Calculated properties

| Crystal | Space group | Case | expt. | Functional | Result |
|---|---|---|---|---|---|
| Na2CrMoO4 | P2/m | - | - | r2SCAN+U | V/N 11.0 A^3/atom |
| P$_3$N$_3$Br$_8$ | Cm | - | - | r2SCAN+D4 | density ρ 3.17 g/cm³; decomposition energy (negative if stable) 55 meV per atom |
| MnIrGe | P63/mmc | - | - | r2SCAN | density ρ 12.07 g/cm³; energy of cohesion 5.10 eV atom⁻¹; density of states at the Fermi level 0.421 per eV per atom |
| PtSnSe4 | C2/m | no spin | - | r2SCAN+rVV10 | V/N 24.2 A^3/atom |
| LaI$_3$ | Cmcm | - | - | G0W0@r2SCAN | calculated minimum direct gap minus fundamental gap from G0W0, excluding exciton binding 0.26 eV |
| PrPt$_2$ | Fd$\bar{3}$m | - | - | PBE | density ρ 14.65 g/cm³; density of states at the Fermi level 0.29 per eV per atom |
| AlZn2CsTe4 | C222 | - | - | r2SCAN | density ρ 5.05 g/cm³; decomposition energy (negative if stable) 56 meV per atom; energy of cohesion 2.77 eV atom⁻¹ |
| TiFe$_7$Si$_2$ | R$\bar{3}$m | - | - | r2SCAN+rVV10 | formation energy from the elements -0.26 eV atom⁻¹ |
| VOCl$_2$ | Imm2 | - | - | r2SCAN+U+rVV10 | V/N 18.6 A^3/atom |
| Li6CuFe2O10 | P-1 | - | - | r2SCAN+U | formation energy from the elements -1.41 eV atom⁻¹ |
| Li$_8$Sb$_2$O$_8$(O$_2$) | P$\bar{1}$ | - | - | the RPA on the volume (on PBEsol's orbitals) | RPA equilibrium volume 9.43 A^3/atom |
| Li2(ClO2)(ClO4) | Pmn21 | - | - | r2SCAN | total magnetic moment per atom 0.00 μ_B/atom |
| Tl2TiOBr4 | P4mm | - | - | r2SCAN+rVV10 | V/N 28.6 A^3/atom |
| BaLu$_2$NiO$_5$ | Immm | - | BaLu2NiO5 (Pnma): volume = 13.13 Å³/atom (diffraction) | PBE | V/N 13.4 A^3/atom |
| SiH2Br2 | Fdd2 | - | - | HSE06 | calculated direct band gap 5.89 eV |
| alpha-SnS | - | - | - | a fit to the RPA's screening (on r2SCAN's bands) | screening parameter 1.21 Å⁻¹ |